Within vdW-DF3-opt2, MgFe2O4 (space group Imma) is found to have a lattice constant a of 5.859 Å, a lattice constant b of 5.963 Å and a lattice constant c of 8.264 Å.

chalcopyrite cadmium germanium arsenide was studied in rVV10, where its lattice constant a equals 6.093 Å and its lattice constant c equals 11.543 Å. Measurements on it find a = 5.943, c = 11.217 Å (chalcopyrite, 298 K).

Within r2SCAN+rVV10, Eu2O2(SO4) (space group C2/c) is found to have a lattice constant a of 13.777 Å, a lattice constant b of 4.165 Å, a lattice constant c of 8.070 Å and a cell angle β of 107.40 degrees.

chalcopyrite silver indium telluride was studied in optB88-vdW, where its lattice constant a equals 6.551 Å and its lattice constant c equals 12.944 Å. Measurements on it find a = 6.42, c = 12.59 Å (chalcopyrite, 298 K).

orthorhombic copper germanate (space group Pmma, no. 51) was studied in r2SCAN+rVV10, where its lattice constant a equals 8.230 Å, its lattice constant b equals 2.947 Å and its lattice constant c equals 4.819 Å. In experiments on it, a = 4.796, b = 8.466, c = 2.94 Å (orthorhombic, paramagnetic undimerized, 295 K, Pbmm setting, X-ray and neutron powder diffraction, on the paper's own axes).

Within AM05, Li2In2SiSe6 (space group Cc) is found to have a lattice constant a of 12.712 Å, a lattice constant b of 7.466 Å, a lattice constant c of 12.652 Å and a cell angle β of 109.74 degrees. In the lab, Li2In2SiSe6 (Cc) shows a = 12.621, b = 7.379, c = 12.58 Å (single crystal, 296 K, single-crystal diffraction, on the paper's own axes).

olivine lithium nickel phosphate was studied in optB86b-vdW, where its lattice constant a equals 10.002 Å, its lattice constant b equals 5.852 Å and its lattice constant c equals 4.685 Å. In the lab, it shows a = 10.033, b = 5.857, c = 4.679 Å (powder X-ray diffraction, on the paper's own axes).

hcp Ho (space group P63/mmc) was studied in rVV10, where its lattice constant a equals 3.594 Å and its lattice constant c equals 5.600 Å. In the lab, Ho (P63/mmc) shows a = 3.578, c = 5.618 Å (α, hP2, 298 K).

Within LAK, YGG (yttrium gallium garnet) is found to have a lattice constant a of 12.393 Å. As measured, it has a = 12.277 Å (cubic).

YbCd6 (space group I23) was studied in revPBE, where its lattice constant a equals 16.026 Å. In experiments on it, a = 15.638 Å (diffraction).

iridium(III) sulfide (space group Pbcn, no. 60) was studied in B3LYP, where its lattice constant a equals 8.613 Å, its lattice constant b equals 6.102 Å and its lattice constant c equals 6.254 Å.

Within vdW-DF3-opt2, orthorhombic perovskite scandium aluminate is found to have a lattice constant a of 5.237 Å, a lattice constant b of 7.228 Å and a lattice constant c of 4.936 Å. In experiments on it, a = 5.232, b = 7.205, c = 4.937 Å (283 K, diffraction, on the paper's own axes).